[AM05] KNaH4N2 (space group #6) (remark: doubtful: it includes the strain energy of another functional's geometry): formation energy per atom = -0.29 eV/atom
[DFT-LDA] SrGa2 (space group #191): formation energy per atom = -0.53 eV/atom
[MACE-MPA-0 (machine-learned potential)] HfWCSn (space group #160): formation energy per atom = -0.34 eV/atom
[GGA-PBE] Cs4P3Br3 (space group Cm): formation energy per atom = -1.01 eV/atom
[DFT-LDA] FeCoB2 (space group #31) (remark: doubtful: it includes the strain energy of another functional's geometry): formation energy per atom = -0.45 eV/atom
[GGA-PBE] rock salt TiN: formation energy per atom = -1.75 eV/atom [experiment: formation enthalpy -336 kJ/mol (NaCl type, 298 K)]
[MACE-MPA-0 (machine-learned potential)] MnCoPd3Ni3 (space group P-4m2) (remark: not the ground state): formation energy per atom = -0.02 eV/atom
[GGA-PBE] Ti2W2AlC3 (space group #156): formation energy per atom = -0.46 eV/atom
[LAK] MoC (space group #194): formation energy per atom = 0.06 eV/atom [experiment: MoC (phase not stated): formation enthalpy -2 kcal/mol (298 K)]
[rev-vdW-DF2] HfZr2VS8 (space group P3m1): formation energy per atom = -1.49 eV/atom
[GGA-PBEsol] KYTi2O6 (space group #38): formation energy per atom = -3.12 eV/atom
[rev-vdW-DF2] SnGe3O4 (space group Pm): formation energy per atom = -1.30 eV/atom
[r²SCAN] InNa3Se2 (space group Pmmm): formation energy per atom = -0.74 eV/atom
[MS2] MnCo6 (space group #63) (remark: doubtful: it includes the strain energy of another functional's geometry): formation energy per atom = 0.21 eV/atom
[r²SCAN+D3(BJ)] CaSrSn2O6 (space group #38) (remark: doubtful: it includes the strain energy of another functional's geometry): formation energy per atom = -2.49 eV/atom
[r²SCAN] Ni4GeSi3 (space group #6) (remark: doubtful: it includes the strain energy of another functional's geometry): formation energy per atom = -0.41 eV/atom
[AM05] MoZr2N3 (space group #164) (remark: doubtful: it includes the strain energy of another functional's geometry): formation energy per atom = -1.29 eV/atom
[MACE-MPA-0 (machine-learned potential)] CuGaBSe4 (space group #82): formation energy per atom = -0.27 eV/atom
[PET-OMat-S (machine-learned potential)] MnNi2CoB2 (space group #8): formation energy per atom = -0.26 eV/atom
[GGA-PBE] W4Ge3Si5 (space group Cm): formation energy per atom = -0.16 eV/atom
[AM05] PdHfO3 (space group #148) (remark: doubtful: it includes the strain energy of another functional's geometry): formation energy per atom = -1.83 eV/atom
[revTPSS] AlB2Sb2P (space group #156) (remark: doubtful: it includes the strain energy of another functional's geometry): formation energy per atom = 0.26 eV/atom
[PET-OMat-S (machine-learned potential)] Ru3Co2NiAl6 (space group Cmmm): formation energy per atom = -0.63 eV/atom
[revTPSS] KSrNbPO6 (space group #216) (remark: doubtful: it includes the strain energy of another functional's geometry): formation energy per atom = -2.28 eV/atom
[RPBE] Ba2TiSnO6 (space group Fm-3m) (remark: doubtful: it includes the strain energy of another functional's geometry): formation energy per atom = -2.42 eV/atom
[PBE+D3(BJ)] ZrReS2Te2 (space group #187): formation energy per atom = -0.45 eV/atom
[PBEsol+D3] Ga2SeS (space group P3m1) (remark: doubtful: it includes the strain energy of another functional's geometry): formation energy per atom = -0.64 eV/atom
[GGA-PBE] ZnS (space group P3m1): formation energy per atom = -0.80 eV/atom [experiment: ZnS (F-43m): formation enthalpy -206 kJ/mol (298 K, thermochemical tables)]
[MACE-MPA-0 (machine-learned potential)] CuCo2Ni3 (space group #12): formation energy per atom = 0.04 eV/atom
[DFT-LDA] MnS (space group #194): formation energy per atom = -0.76 eV/atom [experiment: MnS (amorphous): formation enthalpy -213.8 kJ/mol (298 K, pink form)]
[GGA-PBE] Mg3ZnSe4 (space group #156) (remark: doubtful: it includes the strain energy of another functional's geometry): formation energy per atom = -1.11 eV/atom
[GGA-PBE] PrLaNi5Ga (space group #63): formation energy per atom = -0.29 eV/atom